- Ag3BiO3 (space group R3c): PBE+D3 V/N 17 Å3/atom; vs observed: Ag3BiO3 (I41): volume 15.83 Å³/atom (diffraction)
- Ti (space group P6/mmm): PBEsol V/N 17 Å3/atom; vs observed: Ti (P63/mmc): volume 17.66 Å³/atom (diffraction)
- Li2Cr3SeO8 (space group R-3m): PBEsol V/N 10 Å3/atom
- WN2 (space group P63/mmc): PBEsol V/N 10 Å3/atom; vs observed: WN2 (R-3m): volume 13.18 Å³/atom (diffraction)
- Ti4VC2N3 (space group R3m): PBEsol V/N 9 Å3/atom
- intermetallic PtNi3Cu2Al4 (space group P3m1), -0.5% (10-10) biaxial strain: EAM (force field) V/N 15 Å3/atom
- B1 InP: LDA V/N 20 Å3/atom; vs observed: InP (F-43m): volume 25.27 Å³/atom (diffraction)
- silver scandium sulfide AgScS2 (space group R3m): PET-OMat-S (machine-learned potential) V/N 21 Å3/atom
- SnGe7 (space group Cm): LDA V/N 23 Å3/atom
- LiFeBiNbO6 (space group Pm): PBEsol V/N 14 Å3/atom
- DyMn2Pt4In2 (space group P63/mmc): PBE V/N 19 Å3/atom
- Fe2GeO (space group Cmmm): PBEsol V/N 11 Å3/atom
- HgMg3S3Se (space group P3m1): PW91 V/N 25 Å3/atom
- strontium tin lead oxide Sr2SnPbO6 (space group P4/mmm): r2SCAN V/N 14 Å3/atom
- potassium lanthanum tin oxide KLaSn2O6 (space group P4/mmm), P = 10 GPa: MACE-MPA-0 (machine-learned potential) V/N 13 Å3/atom
- intermetallic PtAu2CdZn4 (space group R-3m): PET-OMat-S (machine-learned potential) V/N 16 Å3/atom